First-principles data

When LaYGaZn [F4̄3m, #216] is calculated with HSE12 (remark: without LO-TO splitting), the highest Γ-point phonon frequency is 146 cm-1.
We ran PET-OMAD-S (machine-learned potential) on ZnCd₂Se₃ [P3m1, #156] (-2% uniaxial deformation along [0001]) (remark: without LO-TO splitting) and found that its highest Γ-point phonon frequency is 231 cm-1.
When MgBi2S6 [C2/m] is calculated with PBEsol (remark: without LO-TO splitting), the highest Γ-point phonon frequency is 509 cm-1.
We ran LDA on infinite-layer SrCuO2 [P4/mmm] (-1.6% biaxial strain in the (001) plane) (remark: without LO-TO splitting) and found that its highest Γ-point phonon frequency is 609 cm-1. As measured, unstrained SrCuO2 (Cmcm) has a highest zone-centre phonon of 580 cm⁻¹ (single crystal, polarized far-infrared reflectivity fit).
When vanadyl phosphate [P4/nmm, #129] is calculated with r2SCAN+D3(BJ) (remark: without LO-TO splitting), the highest Γ-point phonon frequency is 1138 cm-1.
We ran PBEsol on Y₃Tl₃ZrTe₈ [R3̄m, #166] (remark: without LO-TO splitting) and found that its highest Γ-point phonon frequency is 187 cm-1.
We ran r2SCAN on Zr₄CO [P2/m, #10] (remark: without LO-TO splitting) and found that its highest Γ-point phonon frequency is 562 cm-1.
When HfTi₃Ge₂ [I4mm, #107] is calculated with PET-OMAD-S (machine-learned potential) (remark: without LO-TO splitting), the highest Γ-point phonon frequency is 321 cm-1.
We ran PET-OMat-S (machine-learned potential) on Fe₂CrCSn [P4/mmm, #123] (+3% [001] uniaxial strain, lateral dimensions fixed) (remark: without LO-TO splitting) and found that its highest Γ-point phonon frequency is 577 cm-1.
When RbBiIn₂Cl₆ [R3, #146] is calculated with PBEsol (remark: without LO-TO splitting), the highest Γ-point phonon frequency is 242 cm-1.
We ran r2SCAN on LiPd2Cu9 [P-3m1] (remark: without LO-TO splitting) and found that its highest Γ-point phonon frequency is 407 cm-1.
When AgCuPbSiTe₄ [I4̄, #82] is calculated with PET-OMat-S (machine-learned potential) (remark: without LO-TO splitting), the highest Γ-point phonon frequency is 325 cm-1.